Simulation summary

FePdCo2 (#139), biaxial ε_∥ = +1.2%, (001) plane by GGA-PBEsol → volume 12.0 Å^3/atom
AlSn (#194) by LDA → volume 23.0 Å^3/atom
BaI2 (P-3m1) by PBE+D3(BJ) → volume 50.3 Å^3/atom; vs experiment: BaI2 (Pnma): volume = 42.18 Å³/atom (diffraction)
Hf2Ag (#139) by GGA-PBEsol → volume 19.8 Å^3/atom
MgZrO3 (#99) by PBE+D3(BJ) → volume 14.3 Å^3/atom
LaAu2 (#74) by SevenNet-l3i5 (machine-learned potential) → volume 24.5 Å^3/atom
ordered Sn0.5Ge0.5O2 (#88) by GGA-PBE → volume 10.8 Å^3/atom
RuPtNiSi6 (#156) by MACE-MPA-0 (machine-learned potential) → volume 15.1 Å^3/atom
AgBiSeTe (#160) by PBE+D3(BJ) → volume 32.7 Å^3/atom
ZnZrH6 (R-3m), at 20 GPa by GGA-PBEsol → volume 5.8 Å^3/atom
WO3 (Pm-3m), -0.8% biaxial strain in the (111) plane by GGA-PBE → volume 14.0 Å^3/atom; vs experiment: unstrained WO3 (P21/c): volume = 13.22 Å³/atom (diffraction)
Zn5S4Se (R3m) by GGA-PBE → volume 20.8 Å^3/atom